Computed values

Task: estimate the a learned potential, harmonic, on a structure that the potential relaxed and DFT didn't result for (SF3)(BF4) (space group P213).
Answer: frequency of the softest zone-centre optic mode with a machine-learning interatomic potential (negative when imaginary) 36 cm-1, maximum phonon frequency at Γ from a machine-learned interatomic potential (no NAC) 1218 cm-1, phonon ω_min over cell-doubling q (ML potential, < 0 if imaginary) 21 cm-1, most negative phonon frequency (MLIP, 0 if no imaginary modes) 0 cm-1, MLIP maximum phonon frequency 1239 cm-1 and average vibrational frequency calculated with a machine-learned force field 436 cm-1

Q: What does Boltzmann equation in r2SCAN+rVV10 give for rhombohedral boron monophosphide (space group R3m) (temperature: 300)?
A: The mean phonon thermal conductivity κph at room temperature calculated using r2SCAN with van der Waals corrections is 386.7 W/m-K, the lattice thermal conductivity along the least conductive direction at room temperature (BTE, r2SCAN) is 325.78 W/m-K, the max/min LTC anisotropy at room temperature (DFT-r2SCAN + BTE) is 1.28, the mean relative phonon linewidth at room temperature (BTE, r2SCAN) is 0.15 % and the coherence fraction κC/(κP + κC) at room temperature from r2SCAN BTE calculations is 0.04 %.
As measured, BP (F-43m) has a thermal conductivity of 490 W/(m K) (295 K, time-domain thermoreflectance).

Q: What does r2SCAN meta-GGA give for the monoclinic Ti9Sn4O26 (401) surface (space group C2/m)?
A: The surface energy γ is 0.76 J m⁻².

Task: estimate the r2SCAN meta-GGA result for monoclinic NiTi2O5 (space group C2/c).
Answer: theoretical band-gap energy 1.91 eV

Q: What does r2SCAN+rVV10 give for the rhombohedral KPt2S3 (0001) surface (space group R-3m)?
A: The VBM depth below vacuum is 3.43 eV.

Q: What does r2SCAN+U give for triclinic Y8Cu7MgO20 (space group P1) (remark: the magnetic order is undecided)?
A: The magnetic moment per atom is 0.03 μB/atom.

Task: estimate the Boltzmann equation in PET-MAD, on a structure that the potential relaxed and DFT didn't result for orthorhombic CsHfON (space group Pbca) (temperature: 300).
Answer: MLIP-BTE ⟨κ_lat⟩ at room temperature 0.95 W/m-K, lattice contribution to the thermal conductivity at room temperature, maximum over all directions (Boltzmann transport, machine-learnt potential) 1.10 W/m-K, min. principal κL (300 K, BTE, MLIP) 0.80 W/m-K, anisotropy factor κ_lat(max)/κ_lat(min) at room temperature from the BTE with MLIP force constants 1.37, mean phonon thermal conductivity κph at room temperature for isotopically pure material (Boltzmann transport, machine-learned force field) 0.95 W/m-K and phonon ⟨Γ/ω⟩ at room temperature (MLIP, BTE) 7.73 %

Q: What does HSE06 hybrid DFT give for monoclinic boron nitride (space group Pm)?
A: The magnetic moment per atom is 0.00 μB/atom.

Task: estimate the AMSET without the carriers' screening of phonons (r2SCAN's bands fitted to HSE06's, with spin-orbit coupling) result for monoclinic Ba3C4N2 (space group P21/c) (temperature: 900, bands: hse06, carriers: electrons, doping: 19).
Answer: electron mobility at 900 K (AMSET) 1 cm²/Vs, AMSET-calculated n-type mobility at 900 K along the axis with the second-highest mobility 1 cm²/Vs, relative contribution of polar optical phonons to electron scattering in the pure crystal at 900 K 97 %, polar optical phonon scattering rate of electrons in the pure crystal at 900 K 1386.8 per ps, μe (n = 10¹⁹ cm⁻³, 900 K, AMSET) 1 cm²/Vs and AMSET n-type conductivity at 900 K for n = 10¹⁹ cm⁻³ 1 S/cm

Q: What does r2SCAN+U give for rhombohedral Mg4NiO5 (space group R-3m) (temperature: 300) (remark: without scattering by spins)?
A: The lattice thermal conductivity along the most conductive direction at room temperature (BTE, r2SCAN+U) is 28.39 W/m-K, the κl,avg (300 K, isotopically pure, BTE, r²SCAN+U) is 26.08 W/m-K, the lattice thermal conductivity along the a axis at room temperature from the Boltzmann transport equation with r2SCAN+U is 28.39 W/m-K, the lattice thermal conductivity along the b axis at room temperature (BTE, r2SCAN+U) is 28.39 W/m-K and the c-axis lattice thermal conductivity at room temperature from the Boltzmann transport equation with r2SCAN+U is 15.61 W/m-K.

Task: estimate the isotropic Eliashberg theory in r2SCAN result for hexagonal Zr2Nb3MoB12 (space group P6/mmm) (spin-orbit: if heavy).
Answer: isotropic Eliashberg Tc 10.3 K

Task: estimate the crystal optics for second-harmonic generation (r2SCAN's bands, shifted to HSE06's gap) result for triclinic BP7O10N6 (space group P1) (wavelength: 532).
Answer: Poynting-vector walk-off ρ (optimal PM direction, λ = 532 nm) 3.1 °, birefringence at a wavelength of 532 nm 0.123 and shortest phase-matched second-harmonic wavelength 182 nm

Q: What does r2SCAN+rVV10 give for trigonal AgRh2Ir3Sb4Te2Se6 (space group P3)?
A: The theoretical band-gap energy is 0.00 eV.

Task: estimate the r2SCAN meta-GGA result for orthorhombic Cs2ZnPb (space group Cmcm).
Answer: V/N 45.3 A^3/atom

Q: What does r2SCAN meta-GGA give for the monoclinic Hf3Be2C4 (100) surface (space group C2/c)?
A: The surface energy γ is 1.59 J m⁻².

Task: estimate the HSE06 hybrid DFT result for HfSn(BO3)2 (space group R-3).
Answer: theoretical band-gap energy 4.84 eV